Computed values

r²SCAN run on C11b Cr2Al (space group I4/mmm), at 4 GPa finished: mean density of states in a window of roughly ±0.2 eV centred on EF = 0.775 states/eV per atom, mean carrier speed at the Fermi energy = 3.035 10⁵ m/s
MACE-MPA-0 (machine-learned potential) run on ordered LaBi2O4Br0.5Cl0.5 (space group I4/mmm, tetragonal) (remark: without LO-TO splitting) finished: highest optical phonon frequency at Γ = 502 cm-1
PET-OMat-S (machine-learned potential) run on Pb6Zn4Se2TeS7 (space group Pm) (remark: without LO-TO splitting) finished: highest optical phonon frequency at Γ = 322 cm-1
HSE06 run on PtS6SnTi (space group P3m1, trigonal) (remark: doubtful: the k-points may have missed a band edge, or a crossing of bands) finished: calculated bandgap = 0.99 eV
MACE-MPA-0 (machine-learned potential) run on In5Ni (space group P4/mmm, tetragonal) finished: formation energy = 0.00 eV atom⁻¹
r2SCAN+D3(BJ) run on Ta2Te3 (space group C2/m, monoclinic), uniaxially strained by -1.5% along [010] finished: length of lattice vector a = 14.69 Å, b-axis lattice constant = 3.463 Å, unit cell dimension c = 12.25 Å, density = 9.473 g/cm3, mean NN distance = 2.800 Å, shortest center-to-vertex distance in the Te coordination polyhedron = 2.780 Å [experiment: Ta2Te3 (C2/m): b = 3.5, c = 12.237 Å (powder, Guinier X-ray diffraction, on the paper's own axes)]
PBEsol run on AsGeLa4Se2 (space group Cmmm, orthorhombic) finished: mean density of states in a window of roughly ±0.4 eV centred on EF = 0.369 states/eV per atom, relative energy vs. P2/m ordering = -0.180 meV atom⁻¹
PBEsol run on CoCuInSb (space group P2/m), -0.8% uniaxial strain along [010] finished: volume per atom = 17.2 A^3/atom